{"formula": "Ni2ZrSn", "sg": "Fm-3m", "xc": "revPBE", "average volume per atom [A^3/atom]": 16, "expt.": "volume 15.45 Å³/atom (diffraction)"}
{"formula": "SrMg₃SiN₄", "sg": "I4₁/a", "xc": "PBEsol", "average volume per atom [A^3/atom]": 12, "expt.": "volume 12.40 Å³/atom (293 K, diffraction)"}
{"formula": "C15 HfCo₂", "xc": "PBE", "average volume per atom [A^3/atom]": 14, "expt.": "volume 13.68 Å³/atom (diffraction)"}
{"formula": "2MC-Sb₅O₇I", "xc": "BLYP", "remark": "it relaxed far from the starting structure", "average volume per atom [A^3/atom]": 25, "expt.": "volume 19.20 Å³/atom (diffraction)"}
{"formula": "rutile-type osmium dioxide", "xc": "r2SCAN+D3", "average volume per atom [A^3/atom]": 11, "expt.": "volume 10.75 Å³/atom (diffraction)"}
{"formula": "Cs₂PdSe₈", "sg": "I4₁/acd", "xc": "optB86b-vdW", "average volume per atom [A^3/atom]": 33}
{"formula": "Tl₂Cu₂SnS₄", "sg": "Ibam", "xc": "MS2", "average volume per atom [A^3/atom]": 23, "expt.": "volume 22.58 Å³/atom (175 K, diffraction)"}
{"formula": "farringtonite magnesium phosphate", "sg": "P2₁/c", "xc": "HSE06+D3", "average volume per atom [A^3/atom]": 12, "expt.": "volume 12.18 Å³/atom (diffraction)"}
{"formula": "diamond (carbon)", "xc": "r2SCAN+D3", "average volume per atom [A^3/atom]": 6, "expt.": "volume 5.67 Å³/atom (323 K, diffraction)"}
{"formula": "Co2VGa", "sg": "Fm-3m", "xc": "r2SCAN0", "average volume per atom [A^3/atom]": 13, "expt.": "volume 12.08 Å³/atom (diffraction)"}
{"formula": "rock-salt EuTe", "sg": "Fm-3m", "xc": "vdW-DF-cx", "average volume per atom [A^3/atom]": 33, "expt.": "volume 35.68 Å³/atom (diffraction)"}
{"formula": "Mo2S3", "sg": "P21/m", "xc": "PBE0", "average volume per atom [A^3/atom]": 16, "expt.": "volume 16.48 Å³/atom (diffraction)"}
{"formula": "indium(III) chloride", "sg": "C2/m", "xc": "PBE", "average volume per atom [A^3/atom]": 32}
{"formula": "chromium gallium carbide", "sg": "P6₃/mmc", "xc": "SCAN", "average volume per atom [A^3/atom]": 12}
{"formula": "Pd₂HfIn", "sg": "Fm3̄m", "xc": "optB86b-vdW", "average volume per atom [A^3/atom]": 17}
{"formula": "C16 Zr₂Ni", "xc": "revPBE", "average volume per atom [A^3/atom]": 19, "expt.": "volume 18.32 Å³/atom (diffraction)"}
{"formula": "yttrium tetraboride", "sg": "P4/mbm", "xc": "PBE", "average volume per atom [A^3/atom]": 10, "expt.": "volume 10.16 Å³/atom (diffraction)"}
{"formula": "NaInTe₂", "sg": "I4/mcm", "xc": "r2SCAN+rVV10", "average volume per atom [A^3/atom]": 31, "expt.": "volume 31.53 Å³/atom (diffraction)"}
{"formula": "alpha-cobalt orthosilicate", "xc": "revPBE+D3", "remark": "D3 may have made this false", "average volume per atom [A^3/atom]": 10, "expt.": "volume 10.51 Å³/atom (55 K, diffraction)"}
{"formula": "Pb₃BiV₃O₁₂", "sg": "Cc", "xc": "optB88-vdW", "average volume per atom [A^3/atom]": 17}
{"formula": "CeSn3", "sg": "Pm-3m", "xc": "r2SCAN, at 300 K with vibrations", "average volume per atom [A^3/atom]": 27, "expt.": "volume 26.14 Å³/atom (diffraction)"}
{"formula": "pyrite FeS2", "sg": "Pa-3", "xc": "vdW-DF3-opt2", "average volume per atom [A^3/atom]": 13, "expt.": "volume 13.24 Å³/atom (diffraction)"}
{"formula": "alpha-germanium selenide", "xc": "r2SCANh", "average volume per atom [A^3/atom]": 25, "expt.": "volume 22.91 Å³/atom (diffraction)"}
{"formula": "sodium trititanate", "sg": "P2₁/m", "xc": "B3LYP", "average volume per atom [A^3/atom]": 12, "expt.": "volume 12.16 Å³/atom (diffraction)"}